{"compound": "MnAlSi", "space_group": "I4/mmm", "method": "HSE06", "N(E) within ~0.2 eV of EF [states/eV per atom]": 0.222}
{"compound": "PdAl6Ge2", "space_group": "P-62m", "method": "r2SCAN", "ΔEf [eV/atom]": -0.13}
{"compound": "CdMgSSe", "space_group": "R3m", "system": "-1.5% biaxial strain in the (0001) plane", "method": "r2SCAN", "remark": "without LO-TO splitting", "highest Γ-point phonon frequency [cm^-1]": 371}
{"compound": "InGa2PBi2", "space_group": "I-4m2", "method": "PBEsol", "N(E) within ~0.2 eV of EF [states/eV per atom]": 0.158, "arithmetic mean of the Voigt and Reuss shear moduli [GPa]": 19.21, "E_VRH [GPa]": 50.83, "elastic constant C11 [GPa]": 73.78, "elastic constant C12 [GPa]": 31.59, "elastic constant C13 [GPa]": 37.62}
{"compound": "CaGa3Al", "space_group": "I4mm", "system": "at 4 GPa", "method": "PBEsol", "remark": "without LO-TO splitting", "highest Γ-point phonon frequency [cm^-1]": 384}
{"compound": "Tl2HSBr", "space_group": "P21/m", "system": "+1% uniaxial strain along [100]", "method": "r2SCAN", "remark": "without LO-TO splitting", "highest Γ-point phonon frequency [cm^-1]": 2622}
{"compound": "PbCdTe2", "space_group": "Pmc21", "method": "PBEsol", "me* [m₀]": 0.43}
{"compound": "Li2AgPSe2S2", "space_group": "Fmm2", "method": "r2SCAN", "remark": "doubtful", "me* [m₀]": 0.56}
{"compound": "Ta3Ir", "space_group": "Pm-3n", "system": "on the lattice of Mo3Ir", "method": "LDA", "N(E) within ~0.2 eV of EF [states/eV per atom]": 0.532}
{"compound": "Ga2Al2P3Sb", "space_group": "Cm", "method": "HSE06", "average distance from Ga to its 4 nearest neighbors [Å]": 2.451}
{"compound": "Co5Al4Ge", "space_group": "P4/mmm", "system": "+0.5% uniaxial strain along [001]", "method": "PBEsol", "net magnetization [μB/atom]": 0.12}
{"compound": "Pt9MgAl2", "space_group": "P-3m1", "method": "PBEsol", "bulk modulus B0 [GPa]": 239}
{"compound": "ilmenite-type MgGeO3", "space_group": "R-3", "system": "-1% uniaxial strain along [0001]", "method": "r²SCAN+D3(BJ)", "remark": "without LO-TO splitting", "highest Γ-point phonon frequency [cm^-1]": 727, "measured": "unstrained MgGeO3 (R-3): highest zone-centre phonon 719 cm⁻¹ (powder, 293 K, Raman spectroscopy)"}
{"compound": "Sr2ZnO2ClBr", "space_group": "I4mm", "method": "PBEsol", "static εr": 11.8}
{"compound": "Cs2LiAlCl6", "space_group": "Fm-3m", "system": "at 0.5 GPa", "method": "r²SCAN+D4", "lowest zone-center optical phonon frequency (negative if imaginary) [cm^-1]": 64.84, "average high-frequency dielectric constant": 2.928, "n_avg (long-wavelength limit, mean over directions)": 1.711, "optical anisotropy Δn (ne − no)": 0.000}
{"compound": "V3Pd2", "space_group": "I4/mmm", "method": "PBEsol", "bulk modulus B0 [GPa]": 200}
{"compound": "Ba2Ca2Zn2Bi3As", "space_group": "Cm", "method": "HSE06", "remark": "doubtful: it includes the strain energy of another functional's geometry", "mixing enthalpy with respect to Cmc21 BaCaZnBi2 and Cmc21 BaCaZnAs2 [meV/atom]": 26.7}
{"compound": "K2BeGeTe4", "space_group": "I-4", "system": "+1% biaxial strain in the (001) plane", "method": "PBEsol", "remark": "without LO-TO splitting", "highest Γ-point phonon frequency [cm^-1]": 454}
{"compound": "Pt3AuZn2", "space_group": "P4/mmm", "method": "r²SCAN+SOC", "N(E) within ~0.4 eV of EF [states/eV per atom]": 0.325}
{"compound": "SrYNO", "space_group": "P4/mmm", "method": "HSE06", "volumetric mass density [g cm⁻³]": 5.433, "average nearest-neighbour interatomic distance [Å]": 2.479, "lattice parameter a [Å]": 3.505, "lattice constant c [Å]": 5.137, "mean distance d_avg of the 6 nearest atoms from the Sr site [Å]": 2.509}
{"compound": "Mg2CdHg4Te7", "space_group": "R3m", "method": "r2SCAN", "remark": "without LO-TO splitting", "highest Γ-point phonon frequency [cm^-1]": 267}
{"compound": "PtZnC4N4", "space_group": "P42/mcm", "method": "r²SCAN+D3(BJ)", "volume per atom [Å3/atom]": 19.0}
{"compound": "ZrSn2C3", "space_group": "Imm2", "method": "PET-OMat-S (machine-learned potential)", "lowest zone-center optical phonon frequency (negative if imaginary) [cm^-1]": 117.4}
{"compound": "Cd3InGa8", "space_group": "P-4m2", "method": "r2SCAN", "remark": "doubtful: the cell and its end members may not have kept one structure", "mixing enthalpy with respect to Fd-3m InGa2 and Fd-3m CdGa2 [meV/atom]": -8.979}